BaEr2ZnO5 (space group Pnma)
functional: HSE06+D3
length of lattice vector a: 12.104 Å
unit-cell parameter b: 5.608 Å
lattice parameter c: 6.933 Å
observed: a = 12.303, b = 5.697, c = 7.048 Å (diffraction, on the paper's own axes)

rock salt LiBr (space group Fm-3m), on the r2SCAN structure
functional: DD-r2SCANH with spin-orbit coupling
calculated bandgap energy: 7.63 eV
observed: band gap = 7.6 eV (rock salt, mostly low-temperature values)

Gd2CuO4 (space group I4/mmm)
functional: PBE0
length of lattice vector a: 3.887 Å
lattice parameter c: 11.860 Å
observed: a = 3.89, c = 11.85 Å (tetragonal)

MnBr2 (space group P-3m1)
functional: revTPSS
remark: it relaxed far from the starting structure
length of lattice vector a: 3.839 Å
lattice parameter c: 7.887 Å
observed: a = 3.869 Å (CdI2 type)

NaI (space group Fm-3m)
functional: DFT (r2SCAN)
remark: without LO-TO splitting
ω_max(Γ): 116 cm^-1
observed: NaI (Fm-3m): highest zone-centre phonon = 115 cm⁻¹ (film, far-infrared transmission)

wurtz-kesterite Li2ZnSnSe4
functional: rVV10
length of lattice vector a: 6.808 Å
unit-cell parameter b: 7.142 Å
lattice parameter c: 10.789 Å
β: 129.07 degrees
observed: a = 6.685, b = 7.03 Å (single crystal, 296 K, single-crystal X-ray diffraction, on the paper's own axes)

GaF3 (space group R-3c)
functional: BLYP
length of lattice vector a: 5.198 Å
lattice parameter c: 13.315 Å
observed: a = 5.012, c = 12.99 Å (293 K, diffraction)

spinel ZnCr2S4 (space group Fd-3m)
functional: vdW-DF2
local spin moment on Cr: 2.69 μB